{"formula": "rhombohedral ordered Sc0.6Al0.4N", "sg": "#166", "xc": "PET-OMat-S (machine-learned potential)", "volume [Å³/atom]": 10.3}
{"formula": "trigonal ordered Ge0.5Si2Sn0.5C2", "sg": "#156", "xc": "r2SCAN+rVV10", "volume [Å³/atom]": 13.2}
{"formula": "trigonal Fe8PtNi3 intermetallic", "sg": "#164", "case": "uniaxial strain ε = +1.5% along [0001]", "xc": "EAM (force field)", "volume [Å³/atom]": 11.8}
{"formula": "InAlO3", "sg": "R3m", "xc": "DFT (r2SCAN)", "volume [Å³/atom]": 10.4}
{"formula": "orthorhombic cesium gold selenide (CsAuSe)", "sg": "#63", "case": "+2.25% equibiaxial strain in (001)", "xc": "DFT (r2SCAN)", "volume [Å³/atom]": 38.0, "lab value": "unstrained CsAuSe (Cmcm): volume = 35.34 Å³/atom (diffraction)"}
{"formula": "K4BiAsO5", "sg": "Amm2", "xc": "PBEsol+D3", "volume [Å³/atom]": 20.9}
{"formula": "tetragonal niobium oxide (Nb2O5)", "sg": "#139", "xc": "DFT (PBE)", "volume [Å³/atom]": 19.1, "lab value": "Nb2O5 (C2/c): volume = 11.91 Å³/atom (diffraction)"}
{"formula": "Cs2ZnS2", "sg": "Ibam", "xc": "SevenNet-l3i5 (machine-learned potential)", "volume [Å³/atom]": 33.4}
{"formula": "Ba8NBi4F", "sg": "C2/m", "case": "+1% uniaxial strain along [001]", "xc": "PET-MAD-S 1.6 (machine-learned potential)", "volume [Å³/atom]": 38.7}
{"formula": "cubic indium iron oxide (InFeO3)", "sg": "#221", "xc": "PBE+U", "remark": "doubtful", "volume [Å³/atom]": 11.7, "lab value": "InFeO3 (P63/mmc): volume = 11.67 Å³/atom (296 K, diffraction)"}
{"formula": "rhombohedral ordered Ge0.25Si0.75", "sg": "#160", "case": "4 GPa", "xc": "Tersoff (force field)", "volume [Å³/atom]": 19.8}
{"formula": "monoclinic ordered CoGe0.5Si0.5", "sg": "#4", "case": "uniaxial strain ε = -1.5% along [100]", "xc": "DFT (PBEsol)", "volume [Å³/atom]": 11.2}
{"formula": "Li2CoSn2", "sg": "I41/amd", "xc": "DFT (PBE)", "volume [Å³/atom]": 18.4}
{"formula": "Zr2GeSiO8", "sg": "I-4", "xc": "DFT (PBE)", "volume [Å³/atom]": 10.5}
{"formula": "CaF2-type CoSi2", "case": "-1.5% equibiaxial strain in (001)", "xc": "DFT (PBEsol)", "volume [Å³/atom]": 12.5, "lab value": "unstrained CoSi2 (Fm-3m): volume = 12.87 Å³/atom (diffraction)"}
{"formula": "LaGe2", "sg": "I4/mmm", "xc": "DFT (r2SCAN)", "volume [Å³/atom]": 27.2}
{"formula": "orthorhombic ordered Ge0.875Si0.125", "sg": "#25", "xc": "MS2", "volume [Å³/atom]": 22.6}
{"formula": "monoclinic ordered Sn1.5Ge0.5C", "sg": "#8", "xc": "DFT (PBEsol)", "volume [Å³/atom]": 19.4}
{"formula": "rhombohedral Ni3CuAl4 intermetallic", "sg": "#166", "xc": "DFT (PBEsol)", "volume [Å³/atom]": 12.0}
{"formula": "tetragonal ordered Zr0.25Ti0.75O2", "sg": "#115", "case": "-1.2% equibiaxial strain in (110)", "xc": "DFT (r2SCAN)", "volume [Å³/atom]": 12.0}
{"formula": "monoclinic yttrium scandium nitride (YSc2N3)", "sg": "#11", "xc": "DFT (PBEsol)", "volume [Å³/atom]": 12.2}
{"formula": "hexagonal niobium molybdenum sulfide (NbMoS4)", "sg": "#187", "xc": "DFT (LDA)", "volume [Å³/atom]": 17.5}
{"formula": "hexagonal LaRu3Pb2 intermetallic", "sg": "#191", "xc": "SevenNet-l3i5 (machine-learned potential)", "volume [Å³/atom]": 21.5}
{"formula": "CoAgCu3", "sg": "I4mm", "case": "+1.6% biaxial strain in the (001) plane", "xc": "DFT (PBEsol)", "volume [Å³/atom]": 12.4}
{"formula": "trigonal YbMg2SbBi", "sg": "#156", "xc": "SevenNet-l3i5 (machine-learned potential)", "volume [Å³/atom]": 29.6}
{"formula": "AuAlN2", "sg": "R3m", "xc": "rSCAN", "volume [Å³/atom]": 12.5}
{"formula": "HgCdSTe", "sg": "R3m", "xc": "PET-OMat-S (machine-learned potential)", "volume [Å³/atom]": 31.4}
{"formula": "α-BiFeO3", "xc": "DFT (PBE)", "volume [Å³/atom]": 12.8, "lab value": "volume = 12.47 Å³/atom (295 K, diffraction)"}
{"formula": "tetragonal strontium magnesium tungsten selenide (Sr2MgWSe6)", "sg": "#87", "xc": "DFT (PBEsol)", "volume [Å³/atom]": 24.6}
{"formula": "cubic K2TeCl6", "xc": "PET-OMat-S (machine-learned potential)", "volume [Å³/atom]": 31.1, "lab value": "volume = 28.96 Å³/atom (diffraction)"}
{"formula": "ZnCdGa4O8", "sg": "F-43m", "xc": "GFN1-xTB (tight binding)", "volume [Å³/atom]": 11.9}
{"formula": "orthorhombic manganese sulfide (MnS)", "sg": "#36", "xc": "DFT (PBEsol)", "volume [Å³/atom]": 19.4, "lab value": "MnS (F-43m): volume = 21.95 Å³/atom (diffraction)"}